Computed values

Crystal; Symmetry; Case; Functional; Remark; Result; experiment
zinc-blende InSb; F-43m; neutral Sb vacancy, 32-atom cell; r²SCAN; -; "calculated largest energy gap near the Fermi level 0.288 eV; calculated energy gap between occupied and unoccupied states 0.000 eV"; undoped InSb (zinc blende, F-43m): band gap = 0.24 eV
GeBi2Sb2Te7; P3m1; In substituting for Sb (site 1 of 2), 1 in 6; HSE06@PBE; -; "calculated largest energy gap near the Fermi level 0.513 eV; calculated energy gap between occupied and unoccupied states 0.513 eV"; -
Bi1 Br1 Cd1 O2; P21/m, No. 11; neutral Cd monovacancy, 30-atom cell; HSE06; -; "calculated largest energy gap near the Fermi level 2.852 eV; calculated energy gap between occupied and unoccupied states 0.836 eV"; Bi1 Br1 Cd1 O2 (alloy, I4/mmm): band gap = 2.76 eV (nanostructure, diffuse reflectance)
Ge2SiN4; I-42d; Bi substituting for Ge, 1 in 8; PBE; doubtful; calculated largest energy gap near the Fermi level 0.666 eV; -
FeSi-type RuSi; P213; Fe substituting for Ru, 6.25% Fe; r2SCAN+rVV10; -; "calculated largest energy gap near the Fermi level 0.237 eV; calculated energy gap between occupied and unoccupied states 0.237 eV"; undoped RuSi (P213): band gap = 0.31 eV (activated resistivity)
K1 La1 O2; R-3m, No. 166; -; PBE0@PBE; -; "calculated largest energy gap near the Fermi level 6.144 eV; calculated energy gap between occupied and unoccupied states 6.144 eV"; -
Bi1 Sb3 Se2 Te4; Cm, No. 8; neutral Te monovacancy (site 4 of 4), 30-atom cell; PBE+D3(BJ); -; "calculated largest energy gap near the Fermi level 0.266 eV; calculated energy gap between occupied and unoccupied states 0.266 eV"; -
cubic perovskite strontium metasilicate; -; neutral O monovacancy, 40-atom cell; HSE06@PBE; doubtful; calculated largest energy gap near the Fermi level 2.228 eV; -
Cd3ZnSeS3; Pmm2; -; r2SCAN+rVV10; -; "calculated largest energy gap near the Fermi level 1.536 eV; calculated energy gap between occupied and unoccupied states 1.536 eV"; -
WO3; P4/mmm; neutral O vacancy (site 2 of 2), under -0.5% of biaxial strain in the (001) plane, 32-atom cell; PBEsol; -; "calculated largest energy gap near the Fermi level 0.648 eV; calculated energy gap between occupied and unoccupied states 0.000 eV"; undoped WO3 (P21/c): band gap = 2.76 eV
LaN3O6; R3m; C substituting for N, 16.7% C; HSE06; -; "calculated largest energy gap near the Fermi level 2.872 eV; calculated energy gap between occupied and unoccupied states 2.872 eV; total spin moment ms of the cell 1 μB; maximum local spin moment 0.175 μB"; -
As2 Ga5 P3; R3m, No. 160; substitutional Pb on the Ga site (site 2 of 5), 1 in 15; PBE+D3; -; "calculated largest energy gap near the Fermi level 0.423 eV; calculated energy gap between occupied and unoccupied states 0.000 eV"; undoped GaAs0.4P0.6 (alloy, F-43m): band gap = 2.1 eV (300 K)
Al1 In1 N2; R3m, No. 160; substitutional C on the N site (next to 1 Al and 3 In), 1 in 14; HSE06; -; "calculated largest energy gap near the Fermi level 1.117 eV; calculated energy gap between occupied and unoccupied states 0.000 eV; maximum local spin moment 0.260 μB"; Al0.5In0.5N (alloy, wurtzite, P63mc): optical gap = 2.56 eV (film, sputtered on sapphire, degenerate n-type 10^20-10^21 cm-3, Burstein-Moss shifted)
Ag4 Na4 S1 Se1 Te2; I4mm, No. 107; neutral Te monovacancy, 24-atom cell; AM05; -; "calculated largest energy gap near the Fermi level 0.653 eV; calculated energy gap between occupied and unoccupied states 0.653 eV"; -
Mn1 Rb2 S2; Ibam, No. 72; substitutional Bi on the Mn site, 1 in 6; PBE; not the ground state; "calculated largest energy gap near the Fermi level 0.471 eV; calculated energy gap between occupied and unoccupied states 0.471 eV"; -
Al1 Nb1 O6 Pb2; P4/mmm, No. 123; -; PBEsol; -; "calculated largest energy gap near the Fermi level 0.810 eV; calculated energy gap between occupied and unoccupied states 0.810 eV"; -
As2 H4 Mg1 O8; P-1, No. 2; substitutional P on the As site (site 1 of 2), 1 in 4; HSE06@PBE; -; "calculated largest energy gap near the Fermi level 5.509 eV; calculated energy gap between occupied and unoccupied states 5.509 eV"; -
Mo1 Te4 W1; P-3m1, No. 164; -; rVV10; -; "calculated largest energy gap near the Fermi level 0.709 eV; calculated energy gap between occupied and unoccupied states 0.709 eV"; -
gallium monophosphide; -; substitutional Si on the P site, 1 in 16; LDA; -; "calculated largest energy gap near the Fermi level 1.319 eV; calculated energy gap between occupied and unoccupied states 0.000 eV"; undoped GaP (F-43m): band gap = 2.35 eV (an indirect gap, at 1.3 K)
LaYNb2O8; C2; -; PBEsol; -; "calculated largest energy gap near the Fermi level 3.541 eV; calculated energy gap between occupied and unoccupied states 3.541 eV"; -
C2 Mg1 N4 Pb1; C2/m, No. 12; neutral C monovacancy, 32-atom cell; PBE; -; "calculated largest energy gap near the Fermi level 0.989 eV; calculated energy gap between occupied and unoccupied states 0.000 eV"; -
rutile germanium(IV) oxide; -; -; PBEsol0; -; "calculated largest energy gap near the Fermi level 4.403 eV; calculated energy gap between occupied and unoccupied states 4.403 eV"; band gap = 4.6 eV (rutile)
CdZnO2; Cm; neutral Cd vacancy, under +3% of biaxial strain in the (10-10) plane (on the ordered crystal's own axes), 36-atom cell; r2SCANh; doubtful: the step to a band edge, which was taken from another method's bands, may not hold here; "calculated largest energy gap near the Fermi level 0.457 eV; calculated energy gap between occupied and unoccupied states 0.250 eV"; -
Hf3S5Te; -; Bi substituting for Te in a sheet, 1 in 4; HSE06; doubtful; calculated largest energy gap near the Fermi level 0.453 eV; -
strontium dibromide; Pnma, No. 62; -; PBE; -; "calculated largest energy gap near the Fermi level 4.424 eV; calculated energy gap between occupied and unoccupied states 4.424 eV"; -
B4 magnesium monoxide; -; neutral O self-interstitial, 48-atom cell; HSE06; -; "calculated largest energy gap near the Fermi level 5.213 eV; calculated energy gap between occupied and unoccupied states 5.213 eV"; undoped MgO (NaCl type, Fm-3m): band gap = 8.0 eV
Al1 Ga3 O6; Cm, No. 8; neutral O monovacancy (site 1 of 6), 30-atom cell; HSE06@PBE; -; "calculated largest energy gap near the Fermi level 3.808 eV; calculated energy gap between occupied and unoccupied states 3.808 eV"; Al0.5Ga1.5O3 (alloy, monoclinic beta, C2/m): band gap = 5.15 eV (film, XPS energy loss onset)
Bi1 Li2 Nb1 O6; R-3, No. 148; -; RPBE; -; "calculated largest energy gap near the Fermi level 1.185 eV; calculated energy gap between occupied and unoccupied states 1.185 eV"; -
Al1 Ga1 O3; R32, No. 155; -; HSE06@PBE; -; "calculated largest energy gap near the Fermi level 5.511 eV; calculated energy gap between occupied and unoccupied states 5.511 eV"; Al1 Ga1 O3 (alloy, R-3c): band gap = 6.45 eV (film, XPS energy-loss onset)
rokühnite (H4FeO2Cl2); -; neutral O monovacancy, 36-atom cell; PBE; doubtful; "calculated largest energy gap near the Fermi level 0.836 eV; calculated energy gap between occupied and unoccupied states 0.105 eV"; -
B1 Be2 F2 K1 O3; R32, No. 155; substitutional As on the O site, 1 in 12; HSE06@PBE; -; "calculated largest energy gap near the Fermi level 2.675 eV; calculated energy gap between occupied and unoccupied states 2.026 eV; total spin moment ms of the cell 1 μB; maximum local spin moment 0.302 μB"; undoped B1 Be2 F2 K1 O3 (R32): optical gap = 9.7 eV (7 K, lowest)
Mn1 S3 Sb1; R-3, No. 148; -; HSE03; doubtful: the step to a band edge, which was taken from another method's bands, may not hold here; "calculated largest energy gap near the Fermi level 0.253 eV; calculated energy gap between occupied and unoccupied states 0.253 eV"; -